Task: estimate the HSE06 result for CsF6HgNa in P3m1, #156.
Answer: average volume per atom 20.5 Å3/atom

Task: estimate the r2SCAN+D3(BJ)-ATM result for Ruddlesden-Popper Ba2O4Sn.
Answer: average volume per atom 16.3 Å3/atom
In the lab, it shows a volume of 16.17 Å³/atom (diffraction).

Q: What does HISS give for CdHg3STe3 in Amm2, #38?
A: The average volume per atom is 32.1 Å3/atom.

Q: What does PBEsol give for LiNO3 in R-3c, #167?
A: The average volume per atom is 9.5 Å3/atom.

Task: estimate the r2SCAN result for Ag2Hg2S5Sc2Te in P1, #1.
Answer: average volume per atom 26.1 Å3/atom

Task: estimate the MACE-MPA-0 (machine-learned potential) result for Ni5Sc in Cmmm, #65.
Answer: average volume per atom 12.2 Å3/atom
When Ni5Sc (P6/mmm) is measured, the volume is 12.34 Å³/atom (diffraction).

Task: estimate the SCAN+rVV10 result for Al2AsSb in P-4m2 (-2.4% biaxial strain in the (001) plane).
Answer: average volume per atom 25.2 Å3/atom

Q: What does HSE06 give for Al5Sb3As2 in Cm (+2.25% biaxial strain in the (001) plane)?
A: The average volume per atom is 27.4 Å3/atom.

Q: What does BLYP give for InSZr2 in R3m, #160?
A: The average volume per atom is 22.1 Å3/atom.

Task: estimate the MACE-MPA-0 (machine-learned potential) result for LiTaIrAl in F-43m (at 8 GPa).
Answer: average volume per atom 14.0 Å3/atom

Task: estimate the HSE06 result for AlAs3Ga4NP in Cm, #8.
Answer: average volume per atom 19.6 Å3/atom

Q: What does OFR2 give for GePtZr4 in I422, #97?
A: The average volume per atom is 19.8 Å3/atom.